Calculated properties

DFT-LDA run on ordered Sn0.75Ge0.25S in Pm, no. 6 finished: hole mass (harmonic mean over directions) = 0.239 m_e, shear modulus (Hill average) = 27.40 GPa, Young's modulus (Hill average) = 67.96 GPa, Poisson's ratio (Hill average) = 0.240
WC run on silver aluminum disulfide in P3m1, no. 156, (0001) plane strained biaxially by -1.5% finished: volume = 17.6 Å³ per atom [experiment: unstrained AgAlS2 (P3m1): volume = 18.14 Å³/atom (diffraction)]
r²SCAN run on zinc-blende cadmium selenide in F-43m, no. 216 finished: volume = 29.0 Å³ per atom [experiment: CdSe (P63mc): volume = 28.05 Å³/atom (diffraction)]
SOGGA11 run on dipotassium ditelluride in Pbam, no. 55, biaxially strained by -2.4% in the (001) plane, cell otherwise fixed (remark: doubtful) finished: mean electronic relative permittivity = 8.060, long-wavelength refractive index (mean over directions) = 2.839
PBEsol+SOC run on RuRh4Co5 in P4/mmm, no. 123 finished: density of states within about 0.2 eV of the Fermi level = 1.843 states/eV per atom, largest spin moment on one atom = 2.039 μB, largest orbital moment on one atom, in size = 0.105 μB
DFT-LDA run on NbMoS4 in Amm2, no. 38 (remark: doubtful: it includes the strain energy of another functional's geometry) finished: energy of formation = -1.16 eV per atom
revTPSS run on CaY2Pt2Au in I4mm (remark: doubtful: it includes the strain energy of another functional's geometry) finished: energy of formation = -0.92 eV per atom
HSE03 run on Hf2ZrS4Te2 in P3m1, no. 156, under 1 GPa finished: density of states within about 0.2 eV of the Fermi level = 0.169 states/eV per atom
WC run on CaGe in Cmcm, +3% biaxial strain in the (001) plane (remark: doubtful) finished: mean Fermi velocity = 3.699 10⁵ m/s
DFT-LDA run on Sc2ZnGa in Fm-3m, no. 225 finished: density of states within about 0.2 eV of the Fermi level = 0.674 states/eV per atom, mean Fermi velocity = 2.924 10⁵ m/s
r²SCAN run on HgHfCl6 in R-3, no. 148, +3% uniaxial strain parallel to [0001] finished: calculated band gap = 2.52 eV
AM05+SOC run on ZrVS4 in P2/m, no. 10 finished: density of states within about 0.2 eV of the Fermi level = 0.596 states/eV per atom, largest spin moment on one atom = 1.028 μB, largest orbital moment on one atom, in size = 0.029 μB
RS-DDH run on Sr2CaPbTe4 in P2/m, no. 10, +1.5% uniaxial strain parallel to [001] finished: calculated smallest direct gap = 2.907 eV
MACE-MPA-0 (machine-learned potential) run on In3GaPSb3 in Amm2, no. 38 finished: volume = 32.3 Å³ per atom
G0W0+BSE run on Li7TaO6 in R3, -1.2% uniaxial strain along [0001] finished: binding energy of the lowest direct exciton = 1.896 eV, energy of the lowest bright exciton = 5.287 eV, refractive index at 589 nm with excitons = 1.901
PET-OMat-S (machine-learned potential) run on NaRhO2 in R3m, no. 160 finished: mean lattice thermal conductivity at 300 K = 22.26 W/(m K), lattice thermal conductivity across the c axis at 300 K = 30.09 W/(m K), lattice thermal conductivity along the c axis at 300 K = 6.608 W/(m K), mean lattice thermal conductivity at 300 K with a single isotope of each element = 22.28 W/(m K)
BEEF-vdW run on MoFeCoSi in F-43m finished: bulk modulus = 231 GPa
GGA-PBEsol run on ordered ZrIn0.5Al0.5 in P4/mmm, no. 123 finished: resistivity at 300 K = 22.1 μΩ cm
r2SCAN+rVV10 run on SrCrF6 in R-3, no. 148 finished: largest spin moment on one atom = 1.720 μB
TM run on HfPtNiGa in P-6m2, no. 187 finished: volume = 15.4 Å³ per atom
PBE0-1/3 run on Mg2NiO3 in Immm, -1.5% uniaxial strain along [100] finished: calculated band gap = 7.26 eV
DFT-LDA run on YZn2Ga2 in Fmmm, no. 69 finished: density of states within about 0.4 eV of the Fermi level = 0.244 states/eV per atom
PET-OMAD-S (machine-learned potential) run on Mo6PtAg in Pm-3, no. 200 finished: shear modulus (Hill average) = 90.87 GPa, Young's modulus (Hill average) = 243.6 GPa, elastic constant C11 = 448.9 GPa, elastic constant C12 = 156.3 GPa, elastic constant C44 = 65.40 GPa, Poisson's ratio (Hill average) = 0.340
GGA-PBEsol run on CaCuMnGe2 in I-4m2, no. 119 finished: bulk modulus = 81 GPa
r²SCAN run on Sr3InO in Pm-3m, no. 221 finished: resistivity at 300 K = 75.1 μΩ cm
HSE run on mercury(II) cyanamide in P2_1/c, no. 14, biaxially strained by +3% in the (010) plane, cell otherwise fixed finished: calculated band gap = 3.24 eV
evGW0@r2SCAN run on 2H-indium(III) arsenide finished: calculated smallest direct gap = 0.355 eV [experiment: InAs (wurtzite, P63mc): band gap = 0.44 eV (nanostructure, 300 K, polarized photocurrent spectroscopy)]
HSE run on Ba2Pt in R-3m (remark: doubtful: it includes the strain energy of another functional's geometry) finished: energy of formation = -0.71 eV per atom
PBEsol+SOC run on CoPd7 in Fm-3m, no. 225 (remark: doubtful) finished: density of states within about 0.2 eV of the Fermi level = 1.705 states/eV per atom
DD-r2SCANH+SOC run on CsRbInGaO4 in I-4, no. 82, under 3 GPa finished: calculated smallest direct gap = 5.571 eV
r2SCAN+rVV10 run on Rb2PbCl6 in P-3m1 finished: energy of formation = -1.59 eV per atom [experiment: Rb2PbCl6 (Fm-3m): formation enthalpy = -1293 kJ/mol (single crystal, 298 K)]
r2SCAN+rVV10 run on Nb5Fe in P4/mmm, no. 123 (remark: doubtful) finished: net moment = 0.07 μB per atom